First-principles data

TiMo3Si2C6 [P3m1], N substituting for C (site 5 of 6), 1 in 24 by DFT (PBEsol) (remark: doubtful: the cells may differ in a second way, such as a distortion that only some of them made, so their differences needn't come from the stated change) -> substitutional energy -1.64 eV
Na3Ca2BiO6(001) surface [Fddd], t_film = 14.9 Å by HSE06 hybrid DFT -> calculated lowest direct bandgap 3.139 eV
MoNi2 [Cmcm] by WC -> density of electronic states g(E) within roughly 0.2 eV on either side of the Fermi level 0.572 states/eV per atom
Nb6Mo5Al [C2/m], Ti substituting for Nb (next to 2 Al, 6 Mo and 6 Nb), 1 in 12 by HSE06 hybrid DFT -> substitutional energy 0.02 eV
Nb5W4Mo [P4/mmm], (101) surface, 9.4 Å film by r2SCAN meta-GGA -> density of electronic states g(E) within roughly 0.2 eV on either side of the Fermi level 0.847 states/eV per atom
W3VS7Se [Pm], neutral S vacancy (site 1 of 7), 24-atom cell by rVV10 -> density of electronic states g(E) within roughly 0.4 eV on either side of the Fermi level 0.300 states/eV per atom, spin polarization ratio near the Fermi energy -6.68 %, net magnetic moment of the simulation cell (spin only) 1.01 Bohr magnetons, largest atomic spin magnetic moment 0.501 Bohr magnetons
Ba4IrCuZn2 [P-6m2], neutral vacancy on the copper sublattice (V_Cu), 32-atom host supercell, chemical potentials taken from the elemental phases by optPBE-vdW (remark: doubtful: it includes the strain energy of another functional's geometry) -> defect formation energy 0.68 eV
RhAl8(100) surface [I4/mmm], t_film = 4.2 Å by r2SCAN meta-GGA (remark: doubtful) -> density of electronic states g(E) within roughly 0.2 eV on either side of the Fermi level 0.495 states/eV per atom
BaSrPBr [R3m] by DFT (PBEsol) (remark: doubtful) -> average ε_∞ 5.869, polarization-averaged long-wavelength refractive index 2.423
L12 TiRh3 by r2SCAN meta-GGA -> unit-cell parameter a 3.825 Å, ρ 10.58 g/cm3, average nearest-neighbour interatomic distance 2.705 Å, mean interatomic distance between rhodium and its 12 nearest neighbouring atoms 2.705 Å; vs measured: a = 3.821 Å (AuCu3 type), density 10.51 g/cm³
SrCrMn2F8(100) surface [Cmmm], t_film = 7.0 Å by r2SCAN meta-GGA (remark: not the ground state) -> average nearest-neighbour interatomic distance 2.061 Å, slab thickness between the outermost nuclei 6.532 Å, shortest interatomic distance 1.921 Å
americium diiodide (AmI2) [P2_1/c], (001) face, t_film = 7.6 Å by HSE06 hybrid DFT -> magnetic moment per atom 2.33 Bohr magnetons per atom
ScMoO2(11-20) surface [R-3m], t_film = 10.6 Å by r2SCAN meta-GGA (remark: doubtful: the cells may differ in a second way, such as a distortion that only some of them made, so their differences needn't come from the stated change) -> density of electronic states g(E) within roughly 0.2 eV on either side of the Fermi level 0.361 states/eV per atom
Sc4RuCu2Ga(10-10) surface [R-3m], t_film = 6.6 Å by HSE06 hybrid DFT -> E_vac − E_F 3.46 eV
Y3Au2Al3 [P-62m] by DFT (PBEsol) -> ΔH_f -0.63 eV per atom
CoSb2-type iridium dinitride by HSE06 hybrid DFT -> calculated widest DOS gap near the Fermi level E_F 1.183 eV, calculated energy gap between occupied and unoccupied states 1.183 eV
Zr2Cu [I4/mmm] by EAM (force field) -> atomic volume 19.8 A^3/atom; vs measured: volume 19.33 Å³/atom (diffraction)
wurtzite gallium monophosphide(11-20) surface [P6_3mc], t_film = 3.8 Å by r2SCAN meta-GGA -> surface formation energy 0.67 J/m^2; vs measured: GaP (F-43m): surface energy 0.94 J/m² ((110) face, fracture energy, fracture experiments)
hafnium tritelluride (HfTe3) [P2_1/m], substitutional vanadium impurity at the hafnium site, site fraction 1/8 by HSE06 hybrid DFT (remark: doubtful) -> net magnetic moment of the simulation cell (spin only) 0.697 Bohr magnetons
sodium aurate (NaAuO2) [Cmcm], (100) face, t_film = 9.0 Å by DFT-LDA -> CBM depth below vacuum 4.34 eV
NaMnCl3 [R-3] by PET-OMat-S (machine-learned potential) -> atomic volume 24.0 A^3/atom; vs measured: volume 23.36 Å³/atom (diffraction)
La3IrPt2 [C2/m], substitutional iron impurity at the platinum site (Fe_Pt) (site 1 of 2), site fraction 1/12 by HSE06 hybrid DFT -> density of electronic states g(E) within roughly 0.4 eV on either side of the Fermi level 0.504 states/eV per atom, spin polarization ratio near the Fermi energy -2.27 %, net magnetic moment of the simulation cell (spin only) 2.568 Bohr magnetons, largest atomic spin magnetic moment 3.058 Bohr magnetons
Sr3AsSb [Pmmn] by DFT (PBEsol) -> ΔH_f -1.08 eV per atom
LaScPd5PtSi [Cm] by N12 (remark: doubtful: it includes the strain energy of another functional's geometry) -> ΔH_f -0.86 eV per atom
Al3Ga5As7Sb [Pm] by r2SCAN meta-GGA -> ρ 4.731 g/cm3, average nearest-neighbour interatomic distance 2.463 Å, unit-cell parameter a 7.023 Å, cell parameter along the b axis 4.059 Å, unit-cell parameter c 13.45 Å, lattice parameter β (conventional cell) 100.1 °
Ag2Zn2Sn(100) surface [P4/mbm], t_film = 11.7 Å by HSE06 hybrid DFT (remark: doubtful) -> density of electronic states g(E) within roughly 0.2 eV on either side of the Fermi level 0.211 states/eV per atom
Ti2CoZn [P4/mmm], (110) surface, 4.2 Å film by r2SCAN meta-GGA -> calculated energy band gap 0.00 eV
La2RuCo3 [P6_3/mmc] by r2SCAN meta-GGA -> K_0 115 GPa
C [Fd-3m], Ga substituting for C, 1 in 54 by HSE06 hybrid DFT (remark: doubtful: it includes the strain energy of another functional's geometry) -> substitutional energy 9.30 eV
molybdic anhydride-II, substitutional bismuth impurity at the molybdenum site (Bi_Mo), 25% Bi substitution by HSE06 hybrid DFT (remark: doubtful: differences from other cells or methods may come from unequal k-meshes, smearings or other settings) -> largest atomic spin magnetic moment 0.911 Bohr magnetons
monoclinic lanthanum orthotantalate, substitutional barium impurity at the lanthanum site (Ba_La), site fraction 1/4 by HSE06 hybrid DFT (remark: doubtful: it includes the strain energy of another functional's geometry) -> substitutional energy 4.65 eV
YbCuSb2(100) surface [P4/nmm], t_film = 12.9 Å by r2SCAN meta-GGA (remark: doubtful) -> surface formation energy 0.77 J/m^2